{"formula": "Cu2SiS3", "sg": "Cmc21", "xc": "PBEsol+D3", "theoretical E_gap [eV]": 1.2, "experimental value": "Cu2SiS3 (phase not stated): band gap = 2.56 eV"}
{"formula": "KBrF6", "sg": "R-3", "case": "on the lattice of KClF6", "xc": "DFT (PBEsol)", "remark": "without LO-TO splitting", "ω_max(Γ) [cm^-1]": 559, "experimental value": "unstrained KBrF6 (R-3): highest zone-centre phonon = 566 cm⁻¹ (powder, Raman spectroscopy at room temperature)"}
{"formula": "CuAlSi2O6", "sg": "R32", "xc": "optB86b-vdW", "remark": "doubtful", "orientationally averaged effective hole mass (harmonic average) [m₀]": 2.955}
{"formula": "CaScCu2Pb2", "sg": "No. 164", "case": "+1% biaxial strain in the (0001) plane", "xc": "r2SCAN meta-GGA", "remark": "doubtful", "strain-induced change in total energy [meV atom⁻¹]": 2.189}
{"formula": "GeSe2", "sg": "No. 122", "case": "-3% biaxial strain in the (110) plane", "xc": "r2SCAN meta-GGA", "static dielectric constant ε_0": 9}
{"formula": "TaTi2N3", "sg": "No. 38", "xc": "DFT (PBEsol)", "density [g cm⁻³]": 8.887, "nearest-neighbor distance averaged over all atoms [Å]": 2.155, "lattice parameter a [Å]": 2.747, "b lattice parameter [Å]": 2.888, "unit cell dimension c [Å]": 15.01, "mean distance d_avg of the 6 nearest atoms from the Ti site [Å]": 2.155}
{"formula": "Na2GeN2", "sg": "I4/mmm", "case": "-1.5% biaxial strain in the (100) plane", "xc": "r2SCAN meta-GGA", "cell volume per atom [Å³ per atom]": 16}
{"formula": "NbRu2RhAl2", "sg": "No. 99", "xc": "r2SCAN meta-GGA", "lattice parameter a [Å]": 3.062, "unit cell dimension c [Å]": 9.092, "density [g cm⁻³]": 8.805, "nearest-neighbor distance averaged over all atoms [Å]": 2.607}
{"formula": "In2GaAlAs3P", "sg": "Cm", "case": "+2% biaxial strain in the (001) plane", "xc": "r2SCAN meta-GGA", "cell volume per atom [Å³ per atom]": 25}
{"formula": "RbLiCl2", "sg": "No. 129", "xc": "DFT (PBEsol)", "theoretical E_gap [eV]": 4.8}
{"formula": "TiRu2Pt2Al3", "sg": "No. 99", "xc": "WC", "density of states N(E) averaged over approximately E_F ± 0.2 eV [states/eV per atom]": 0.312}
{"formula": "In3Al2P4Sb", "sg": "No. 160", "xc": "HSE03", "remark": "doubtful: the gap is so narrow that the bands may be crossed or inverted", "theoretical minimum vertical band gap [eV]": 0.126}
{"formula": "NbCu4", "sg": "No. 87", "xc": "DFT-LDA", "remark": "without LO-TO splitting", "ω_max(Γ) [cm^-1]": 274}
{"formula": "CuSnBiTe", "sg": "R3m", "xc": "r2SCAN meta-GGA", "remark": "without LO-TO splitting", "ω_max(Γ) [cm^-1]": 185}
{"formula": "ZrSeTe", "sg": "No. 186", "xc": "r2SCAN meta-GGA", "density of states N(E) averaged over approximately E_F ± 0.2 eV [states/eV per atom]": 0.141}
{"formula": "Sc3Ti3Ru2Al4", "sg": "No. 139", "xc": "HISS", "density of states N(E) averaged over approximately E_F ± 0.4 eV [states/eV per atom]": 0.453}
{"formula": "BaTiO3", "sg": "No. 148", "xc": "r2SCAN meta-GGA", "static dielectric constant ε_0": 17, "experimental value": "BaTiO3 (P4mm): static permittivity = 1200 (298 K)"}
{"formula": "B1 ZrC", "case": "-1% uniaxial strain along [111]", "xc": "HSE06 hybrid DFT", "cell volume per atom [Å³ per atom]": 13, "experimental value": "unstrained ZrC (Fm-3m): volume = 12.98 Å³/atom (298 K, diffraction)"}
{"formula": "Na2HgSiS4", "sg": "No. 121", "case": "-3% uniaxial strain along [110]", "xc": "PET-OMAD-S (machine-learned potential)", "strain-induced change in total energy [meV atom⁻¹]": 4.115, "axial stress under uniaxial loading (tensile positive) [GPa]": -1.855}
{"formula": "monoclinic SiAs", "xc": "r²SCAN+D3(BJ)", "shortest As nearest-neighbour distance [Å]": 2.369, "maximum first-shell As–neighbour separation r_max [Å]": 2.402}
{"formula": "BaZn2PtAu", "sg": "No. 107", "xc": "r2SCAN meta-GGA", "cell volume per atom [Å³ per atom]": 22}
{"formula": "AuSnSb", "sg": "P3m1", "xc": "HSE06 hybrid DFT", "bulk modulus B_0 [GPa]": 52}
{"formula": "GaAs", "sg": "P63/mmc", "xc": "MS1", "cell volume per atom [Å³ per atom]": 19, "experimental value": "GaAs (F-43m): volume = 22.59 Å³/atom (diffraction)"}
{"formula": "Cu2NiO2", "sg": "No. 164", "xc": "EV93", "density of states N(E) averaged over approximately E_F ± 0.2 eV [states/eV per atom]": 0.485, "spin polarisation near the Fermi level [%]": 63.85, "max. atomic spin moment m_s [Bohr magnetons]": 1.145}
{"formula": "Pb4SnTe5", "sg": "R-3m", "case": "-3% biaxial strain in the (0001) plane", "xc": "MACE-MPA-0 (machine-learned potential)", "cell volume per atom [Å³ per atom]": 34}
{"formula": "CaSe", "sg": "No. 160", "case": "on the lattice of SrSe", "xc": "HSE06 hybrid DFT", "theoretical E_gap [eV]": 3.1, "experimental value": "unstrained CaSe (NaCl type, Fm-3m): band gap = 3.85 eV (single crystal, 2 K, indirect, X conduction band to Γ valence band)"}
{"formula": "NbPtCu", "sg": "No. 187", "xc": "optB88-vdW", "basal-plane resistivity scaling figure of merit (ρ_0λ) [10⁻¹⁶ Ω m²]": 8.624, "bulk resistivity × MFP, c direction [10⁻¹⁶ Ω m²]": 6.387}
{"formula": "Ag2NbAsO6", "sg": "P-1", "xc": "HSE06 hybrid DFT", "theoretical E_gap [eV]": 3.4}
{"formula": "Rb2LiAgThO4", "sg": "No. 8", "xc": "SG4", "conduction-band effective mass [m₀]": 0.68}
{"formula": "ZnCdHgO3", "sg": "No. 1", "xc": "PBEsol+D3(BJ)", "remark": "doubtful: it includes the strain energy of another functional's geometry", "mixing enthalpy with respect to Cc ZnCd2O3 and Cc ZnHg2O3 [meV atom⁻¹]": -0.029}
{"formula": "TaPd2P2", "sg": "No. 164", "xc": "SevenNet-0 (machine-learned potential)", "cell volume per atom [Å³ per atom]": 16}
{"formula": "Al2CO", "sg": "No. 166", "xc": "DFT (PBEsol)", "cell volume per atom [Å³ per atom]": 10}